First-principles data

PBEsol predicts that Ge incorporated on the Ga sublattice in hexagonal Co3Ga (space group No. 194) (sublattice concentration 1/6) has a substitution energy of 0.0 eV.
r2SCAN+rVV10 predicts that a two-dimensional crystal of hexagonal WSeTe (space group No. 186) (4 ML) (remark: doubtful) has a work function of 3.2 eV.
r2SCAN predicts that the (010) surface plane of hydrophilite (CaCl2) (9.7 Å slab) has a mean distance to the nearest neighbour of 2.698 Å, a distance between the film's outermost nuclei of 8.838 Å and a shortest distance between two atoms of 2.658 Å.
As measured, Ge (diamond, Fd-3m) has a work function of 5 eV. vdW-DF2 predicts that hexagonal Ge(0001) surface (space group No. 194) (12.0 Å slab) has a work function of 4.1 eV.
PBE gives trigonal Pb6S5Se(10-10) surface (space group No. 164) (11.1 Å slab) an electron affinity of 4.0 eV.
PET-MAD-S 1.6 (machine-learned potential) gives ZrTi3 (space group P63/mmc) an energy of formation of 0.0 eV per atom.
r2SCAN predicts that a neutral S vacancy (site 1 of 4) in trigonal NbSSe (space group No. 156) (simulation box of 36 atoms) (remark: doubtful) has a density of states within about 0.4 eV of the Fermi level of 0.643 states/eV per atom.
LDA gives a sheet of BiInSb2Te6 (space group Cm) (1 layer) (remark: doubtful) an electron affinity of 4.9 eV.
Measurements on HfTiO4 (columbite-type (alpha-PbO2), disordered cations, Pbcn) find a bulk modulus of 147 GPa (ceramic, 300 K, high-pressure x-ray diffraction). MACE-MPA-0+D3(BJ) (machine-learned potential) gives orthorhombic HfTiO4 (space group No. 26) a bulk modulus of 89 GPa.
LDA gives hexagonal NbSe2 (space group No. 194) a density of states within about 0.2 eV of the Fermi level of 0.832 states/eV per atom.
PBEsol predicts that orthorhombic TiIrO4(010) surface (space group No. 65) (9.7 Å slab) has a density of states within about 0.2 eV of the Fermi level of 0.513 states/eV per atom.
LDA predicts that bcc Cr (remark: doubtful) has a density of states within about 0.4 eV of the Fermi level of 0.782 states/eV per atom, a Drude plasma energy (mean over directions) of 7.139 eV and a resistivity times mean free path, ρλ (mean over directions) of 5.854 10⁻¹⁶ Ω m².
Experimentally, Si (Fd-3m) has a band gap of 1.11 eV (diamond structure). WC predicts that diamond cubic Si (space group No. 227) has a theoretical band gap of 0.5 eV.
LDA gives orthorhombic ZrTiSi4(110) surface (space group No. 22) (6.4 Å slab) a density of states within about 0.2 eV of the Fermi level of 0.552 states/eV per atom.
rVV10 predicts that a neutral Zr vacancy in cubic Zr3TiN4 (space group No. 221) (pure-element reservoirs, 32-atom supercell) (remark: doubtful: it includes the strain energy of another functional's geometry) has a defect formation energy of 3.0 eV.
HSEsol gives a two-dimensional crystal of 1T-SnSe2 (1L) an ionization potential of 6.5 eV.
PET-MAD-S 1.6 (machine-learned potential) gives trigonal Te(0001) surface (18.0 Å slab) (remark: doubtful: this method may have relaxed the cell to another structure than the given one) a surface energy of 0.5 J/m².
LDA gives trigonal LaYO3(11-20) surface (space group No. 164) (7.5 Å slab) an ionization potential of 4.4 eV.
PBEsol gives monoclinic Ti4C3 (space group No. 12) ((10-10) biaxial strain, ε∥ = +3%) a density of states within about 0.4 eV of the Fermi level of 0.622 states/eV per atom.
PBE predicts that cubic Ta3In5 (space group No. 229) (remark: doubtful: it includes the strain energy of another functional's geometry) has an energy of mixing from Ta and In in the Im-3m structure of 508.3 meV/atom.
PBEsol predicts that the (010) surface of Ge2N2O (space group Cmc21) (11.6 Å film) has a theoretical smallest direct gap of 1.770 eV.
MACE-MPA-0 (machine-learned potential) gives hexagonal LiRh(11-20) surface (space group No. 187) (3.9 Å slab) a surface energy of 1.6 J/m².
PET-OMAD-S (machine-learned potential) gives orthorhombic Al2B2N2AsP (space group No. 25) (remark: doubtful: it includes the strain energy of another functional's geometry) an energy of mixing from AlBNAs and AlBNP in the P-6m2 structure of -5.040 meV/atom.
PBE gives monoclinic Li8SbAsV2O12 (space group No. 5) (remark: not the ground state) an energy of formation of -1.9 eV per atom.
LDA predicts that a neutral S vacancy (site 2 of 6) in Sn2S3Se (space group P3m1) (36-atom cell, from the pure elements) (remark: doubtful: it includes the strain energy of another functional's geometry) has a defect formation energy of 1.5 eV.
Experiment gives GaPO4 (trigonal, P3121) a formation enthalpy of -1413 kJ/mol. PBE predicts that tetragonal GaPO4 (space group No. 82) (remark: doubtful: it includes the strain energy of another functional's geometry) has an energy of formation of -2.1 eV per atom.
r2SCAN+D3(BJ) gives trigonal Pt2SeSTe2 (space group No. 156) (remark: doubtful) a density of states within about 0.4 eV of the Fermi level of 0.338 states/eV per atom.
SCAN predicts that monoclinic Ge4Si3C(010) surface (space group No. 8) (7.5 Å slab) has a work function of 4.6 eV.
PBE predicts that orthorhombic BaAg2SnS4(001) surface (space group No. 23) (4.2 Å slab) has a surface energy of 0.2 J/m².
r2SCAN predicts that cubic CuAl3(111) surface (space group No. 221) (6.7 Å slab) (remark: doubtful) has a density of states within about 0.2 eV of the Fermi level of 0.374 states/eV per atom.
vdW-DF-cx gives rhombohedral In5P4Sb(11-20) surface (space group No. 160) (4.2 Å slab) an ionization potential of 5.1 eV.
r2SCAN predicts that orthorhombic SnPbZrTiO6 (space group No. 44) has a theoretical band gap of 1.9 eV.